Simulation summary

compound, symmetry, case, measured, functional, result
NaLiMg2N2, P4/nmm, -, -, r2SCAN, heat of formation -0.55 eV per atom
CrNbF6, R-3, -, "CrNbF6 (I4/mmm): volume = 16.22 Å³/atom (293 K, diffraction)", r²SCAN+rVV10, mean atomic volume 12.7 A^3/atom
Cs3W5S10F3, P-1, -, -, r²SCAN+rVV10, shear elastic modulus 19 GPa; elastic modulus (E) 49 GPa
Li2VCl4, Imma, -, -, PBE, heat of formation -1.58 eV per atom
LaTe, Pm-3m, -, -, PBE, site magnetic moment (max.) 0.25 μ_B; saturation magnetization 0.09 T; unsigned degree of spin polarisation at EF 9 %; energy of the lowest non-ferromagnetic order relative to the ferromagnetic state 15 meV per magnetic atom
Sr2PtH4, I4/mmm, -, -, r2SCAN, clamped-ion permittivity ε∞ computed with the r2SCAN functional 7.74
LiCo2CrO4, P1, -, -, r²SCAN+U, calculated band gap 2.52 eV
LiAlP2, P-421m, -, -, r²SCANh, mean atomic volume 18.5 A^3/atom
Tl3ScF6, R-3c, -, -, HSE06, calculated band gap 5.14 eV
Li2NiGa, F-43m, -, -, r2SCAN, heat of formation -0.26 eV per atom
FeClF, Pmmn, -, -, r²SCAN+rVV10, site magnetic moment (max.) 3.35 μ_B; saturation magnetization 0.00 T; energy of the lowest non-ferromagnetic order relative to the ferromagnetic state -16.6 meV per magnetic atom
K2CaBeF6, Fm-3m, -, -, PBE, ρ 2.98 g cm⁻³; energy relative to the most stable decomposition products 166 meV/atom; cohesive energy (E_coh) 4.59 eV per atom
BaPdF6, R-3m, -, -, HSE06, calculated band gap 4.29 eV
NaRhZn2P, P4/nmm, -, -, r²SCAN+rVV10, mean atomic volume 16.2 A^3/atom
LaCo2Ni2B4, P42, -, -, PBE, ρ 7.05 g cm⁻³; cohesive energy (E_coh) 5.82 eV per atom; N(EF) 0.63 per eV per atom
Th2CdAl3, P6/mmm, -, -, r2SCAN, ρ 7.53 g cm⁻³; energy relative to the most stable decomposition products 38 meV/atom; cohesive energy (E_coh) 4.35 eV per atom; N(EF) 0.48 per eV per atom
Cs2Cd3S4, Ibam, start: r²SCAN, -, GW (G₀W₀@r²SCAN), calculated band gap 3.54 eV
K2Li3Mn4O10, P1, -, -, r²SCAN+U, site magnetic moment (max.) 3.31 μ_B; saturation magnetization 0.00 T; energy of the lowest non-ferromagnetic order relative to the ferromagnetic state -1.6 meV per magnetic atom
LiSc2NbC2, P63/mmc, -, -, r2SCAN, lowest optical phonon frequency ω_opt(Γ) 15 cm⁻¹; maximum zone-center phonon frequency without the nonanalytic correction 622 cm⁻¹
CaFe2O4, Cmcm, -, "CaFe2O4 (Pnma): bulk modulus = 159 GPa (single crystal, single-crystal X-ray diffraction under pressure)", r²SCAN+U, bulk modulus 179 GPa
K2NiCoF6, P4/mmm, -, -, PBE, net magnetization 0.00 μB/atom
Mg2CoMnO4, R3m, -, -, r²SCAN+U, net magnetization 0.00 μB/atom
LiInTeSe, I212121, -, -, HSE06, calculated band gap 2.40 eV
TaNiB, Cmcm, -, -, r2SCAN, ρ 12.63 g cm⁻³; energy relative to the most stable decomposition products 2 meV/atom; cohesive energy (E_coh) 6.91 eV per atom; N(EF) 0.33 per eV per atom